Within DFT-HSE06, Ti4CoCu3 [I4mm] (+0.8% biaxial strain in the (001) plane) is found to have a cell volume per atom of 14.0 A^3/atom.

Within DFT-HSE06, BiScO3 [Pcca] is found to have a cell volume per atom of 15.4 A^3/atom. Experimentally, BiScO3 (C2) has a volume of 13.73 Å³/atom (diffraction).